DFT results

crystal, space group, system, method, remark, computed VBM–CBM gap [eV], measured
LuScSi2O7, C2/m, C2 order with 67% unlike pairs, mBJ, doubtful: a label or description may not fit the structure that was computed, 5.82, -
PtZrS2Te2, -, atomically thin sheet, HSE06, doubtful: the gap is so narrow that the bands may be crossed or inverted, 0.12, -
face-centered cubic Er, -, -1.6% uniaxial strain along [001], PBEsol, -, 0.00, "unstrained Er (P63/mmc): band gap = 0 eV (a metal, no gap)"
TiHfO4, "P-4m2, tetragonal", -, WC, -, 2.38, "TiHfO4 (orthorhombic, Pbcn): optical gap = 3.42 eV (nanostructure, nanocrystalline sputtered film, allowed indirect transition, optical transmission)"
SnSiO4, "Cmmm, orthorhombic", -, HSE06@PBE, -, 4.04, -
Si3Ge5, P-43m, -, PBE, -, 0.27, -
MgSiN2, R3m, -, GW (G0W0 from PBE), -, 3.13, "MgSiN2 (wurtzite-type superstructure, orthorhombic, Pna21): band gap = 5.6 eV (powder, X-ray absorption and emission spectroscopy)"
MnCl2, -, sheet, PBE, -, 1.80, -
Al2TeSe, "P6_3mc, hexagonal", -, r2SCAN+D4, -, 1.30, -
Na2ClBr, "R-3m, rhombohedral", on the lattice of Ag2ClBr, PBEsol, -, 4.61, -
zinc-blende GaSb, F-43m, -, r2SCAN, -, 0.39, band gap = 0.7 eV (sphalerite)
Ge2SSe3, "C2, monoclinic", -, HSE06+D3(BJ), -, 2.43, -
Cr2GeO4F2, "Pnma, orthorhombic", on the lattice of V2GeO4F2, vdW-DF-C09, -, 1.03, -
Ga3PBi2, "Imm2, orthorhombic", -, LDA, -, 0.00, -
Ti2Te3S, -, sheet, PW91, -, 0.00, -
V2Se5, I4/mmm, at 1.5 GPa, PBEsol, -, 0.00, -
Al2YLaO6, "R32, rhombohedral", +1.2% uniaxial strain along [11-20], PBE0+D3(BJ)-ATM, "doubtful: the cells may differ in a second way, such as a distortion that only some of them made, so their differences needn't come from the stated change", 6.59, -
GaB3N2P2, "Pmm2, orthorhombic", -, rVV10, -, 0.57, -
Ga2In4P3As3, "Cm, monoclinic", -0.5% biaxial strain in the (001) plane, HSE06@PBE, -, 1.00, -
MoO3, "Pna2_1, orthorhombic", -, HSE06@PBE, -, 3.17, MoO3 (Pnma): band gap = 2.9 eV
B20 RuGe, P213, -, LDA, doubtful: the gap is so narrow that the bands may be crossed or inverted, 0.13, "band gap = 0.15 eV (B20 cubic, ceramic, electrical resistivity)"
TiHfMn2O6, "R3, rhombohedral", -, PBE, -, 1.45, -
monoclinic Nb6C5, -, -, LAK, -, 0.00, "Nb6C5 (phase not stated): band gap = 0 eV (a metal, no gap)"
TaZrSi2, R-3m, -, r2SCAN, -, 0.00, -